Benchmark for C6H8Cl2N2O2Zn (Pc)

Volume
- calculated, r²SCAN+rVV10: 11.41 Å³/atom
- experiment: 12.05 Å³/atom (296 K, diffraction)